Computed values

Calculations on PdCrTi2 (space group P4/mmm) with r²SCAN yield a NN Ti–Cr separation of 2.61 angstrom and a NN Ti–Pd separation of 2.74 angstrom.

Calculations on C12H10Cl2N2S2 (space group P21/c) with r2SCAN+rVV10 yield a mean Bader effective charge QB of C of 0.14 e, a mean Bader effective charge QB of H of 0.06 e, a mean Bader effective charge QB of N of -1.25 e, a mean Bader effective charge QB of S of 0.32 e and a mean Bader effective charge QB of Cl of -0.20 e.

Calculations on LiCoCO7P (space group P21) with r2SCAN+U shifted to the HSE06 gap yield a theoretical E_onset − Eg of 0.13 eV, a threshold energy for direct absorption of 10 per micrometer of 2.92 eV, a direct absorption coefficient at 589 nm of 0.00 per μm and a limiting efficiency of a 0.5-micrometre-thick solar cell based on the direct absorption spectrum of 7.8 %.

With r²SCAN, we obtain for AlAg4Mg5 (space group P4/mmm) a hyperbolic bandwidth of 0.00 eV and an average interband ε₂ between 800 and 2500 nm of 35.

Calculations on Pd2Sn4Sb (space group R-3m) with r²SCAN yield a σ_abs/V for a small spherical nanoparticle in water at λ = 400–700 nm of 14 μm²/μm³ and a σ_abs/V for a small spherical nanoparticle in water at λ = 700–1350 nm of 3.0 μm²/μm³.

Calculations on GaNi2La2 (space group Immm) with r²SCAN yield an average atomic basin volume of lanthanum from Bader analysis of 22.6 Å³, an average atomic basin volume of nickel from Bader analysis of 18.0 Å³ and an average atomic basin volume of gallium from Bader analysis of 21.2 Å³.

With r²SCAN, we obtain for Be (space group P63/mmc) an interband contribution to ε2 at 3 eV of 17 and an interband contribution to ε2 at 5 eV of 18.

Calculations on C10H8O4 (space group P-1) with r2SCAN+rVV10 yield an atomic volume of 8.7 Å³/atom. When it is measured, the volume is 9.21 Å³/atom (298 K, diffraction).

With r2SCAN + spin-orbit coupling, we obtain for AgAlSi3O8 (space group P-1) a hole-band spin splitting of 0.00 meV, a valence-band spin-splitting constant of 0.00 eV Å, a spin splitting of the conduction band of 0.00 meV and a spin-splitting parameter α of the conduction band of 0.00 eV Å.

Calculations on Rb3Mn2Br8 (space group R-3m) with r2SCAN+U+rVV10 yield a NN Mn–Br separation of 2.45 angstrom and a NN Rb–Br separation of 3.28 angstrom.

With r²SCAN, we obtain for In2NiYb (space group Cmcm) an unscreened plasma frequency of 3.84 eV, a Fermi-surface rms average of vF of 3.76 ×10⁵ m/s, a resistivity–mean free path product (ρλ) of 13.5 ×10⁻¹⁶ Ω m², a smallest principal plasma frequency of 3.57 eV, a largest principal value of ωp of 3.99 eV and a ρ × λ (best axis) of 12.4 ×10⁻¹⁶ Ω m².

With r²SCAN, we obtain for MoTiP2 (space group Imm2) an unscreened plasma frequency of 1.62 eV, a Fermi-surface rms average of vF of 3.81 ×10⁵ m/s, a resistivity–mean free path product (ρλ) of 82.3 ×10⁻¹⁶ Ω m², a smallest principal plasma frequency of 0.98 eV, a largest principal value of ωp of 2.11 eV and a ρ × λ (best axis) of 51.0 ×10⁻¹⁶ Ω m².

With r²SCAN, we obtain for Al2Au2AgCa (space group P-3m1) an unscreened intraband plasma energy of 6.07 eV, a smallest principal value of unscreened ħω_p of 4.16 eV, a position of the lowest plasmon resonance of 7.89 eV, a −ε′/ε″ (633 nm) of 0.42, a fraction of incident sunlight absorbed by an opaque specimen of 31 % and a luminous transmittance of a 10 nm thick film of 31 %.

With r2SCAN+rVV10, we obtain for NaN3H8 (space group C2221) an electron DOS mass mde of 0.46 m0, a CB effective density of states at 300 K of 7.9e+18 cm⁻³, a spacing of the two lowest CBs of 3.03 eV, an effective mass of a hole (m*h) of 5.1 m0, a m*_DOS,h of 12 m0 and an effective valence band density of states (300 K) of 1.1e+21 cm⁻³.

Calculations on Al2NaCsCl8 (space group R-3) with r2SCAN+rVV10 yield an electron DOS mass mde of 0.43 m0, a CB effective density of states at 300 K of 7.2e+18 cm⁻³, a spacing of the two lowest CBs of 1.24 eV, an effective mass of a hole (m*h) of 9.9 m0, a m*_DOS,h of 23 m0 and an effective valence band density of states (300 K) of 2.7e+21 cm⁻³.

With r2SCAN+U, we obtain for double perovskite ReCrCa2O6 an elastic constant C46 of 0.8 GPa.

With r2SCAN+rVV10, we obtain for InTeO3F (space group P21/c) an elastic constant C11 of 83.2 GPa, an elastic constant C12 of 23.9 GPa, an elastic constant C13 of 26.1 GPa, an elastic constant C22 of 114 GPa, an elastic constant C23 of 15.8 GPa and an elastic constant C33 of 92.5 GPa.

With r²SCAN, we obtain for Ti2CrAg2S6 (space group C2/m) a ΔHf of -1.05 eV per atom.

With r2SCAN+rVV10, we obtain for TaSbS4 (space group P2/m) a real part of the dielectric function at 633 nm of -2.0 and an imaginary part of the dielectric function at 633 nm of 7.0.

Calculations on CsLiUP2S8 (space group R-3c) with r2SCAN+rVV10 yield a mean Bader effective charge QB of Cs of 0.87 e, a mean Bader effective charge QB of Li of 0.91 e, a mean Bader effective charge QB of U of 2.16 e, a mean Bader effective charge QB of P of 1.66 e and a mean Bader effective charge QB of S of -0.91 e.

With r2SCAN+rVV10, we obtain for Al2SnBr8 (space group C2/m) an energy offset between the first and second valence bands of 0.54 eV.

Calculations on Zr3Cu4Sn6 (space group I4/mmm) with r²SCAN yield a reflectance at 450 nm of 54 %, a reflectance at 550 nm of 55 %, a reflectance at 633 nm of 57 % and a reflectance at 650 nm of 57 %.

Calculations on ScCm2NbO7 (space group Imma) with r²SCAN yield a theoretical energy gap of 2.46 eV.

Calculations on BaMgS2 (space group P21/c) with r2SCAN+rVV10 shifted to the HSE06 gap yield a threshold energy for direct absorption of 1 per micrometer of 3.71 eV, a theoretical E_onset − Eg of 0.48 eV, a threshold energy for direct absorption of 10 per micrometer of 4.55 eV, a direct absorption coefficient at 589 nm of 0.00 per μm and a limiting efficiency of a 0.5-micrometre-thick solar cell based on the direct absorption spectrum of 0.8 %.